DFT results

When SnRhMgSc in No. 216 is calculated with PBEsol, the volume per atom is 17.4 Å³ per atom.
When zincblende GeSi is calculated with HSE06, on the structure from r2SCAN+rVV10, the high-frequency dielectric constant (HSE06) is 12.26.
When Mg2CdV2O8 in P21/c is calculated with r2SCAN, the κ_L along the highest-κ direction at 300 K (r2SCAN, BTE) is 3.11 W m⁻¹ K⁻¹.
We ran r2SCAN on B2O3 in No. 60 (temperature: 300) and found that its κ_ph ∥ c (300 K, BTE, r2SCAN) is 83.61 W m⁻¹ K⁻¹. Experimentally, B2O3 (amorphous) has a thermal conductivity of 0.58 W/(m K) (300 K).
When VRhO4 in No. 109 is calculated with r2SCAN with the gap of HSE06, with independent particles, the extinction coefficient k of the film at 248 nm is 1.69 and the index of refraction of the film at 248 nm is 2.51.
When PtNa2O2 in No. 71 is calculated with r2SCAN, the volume per atom is 13.5 Å³ per atom. When it is measured, the volume is 13.71 Å³/atom (diffraction).
When Ru2YHoB4 in No. 31 is calculated with anisotropic Eliashberg theory in r2SCAN, the r2SCAN superconducting critical temperature from the anisotropic Eliashberg equations is 21.8 K.
We ran r2SCAN on Ti2CO in R-3m and found that its resistivity ρ at 300 K is 15.5 micro-ohm cm.
When Rb2Na2Sn2Sb2BrCl in P-3m1 is calculated with HSE06+D3, the calculated band gap is 1.68 eV.
When the (221) surface plane of AlSc3B in No. 221 is calculated with r2SCAN, the E_vac − E_F is 3.54 eV.
When TiMg2O3 in No. 164 is calculated with r2SCAN, the volume per atom is 9.5 Å³ per atom.
When (SF3)(BF4) in P63mc is calculated with r2SCAN+rVV10, the bulk modulus K is 13 GPa.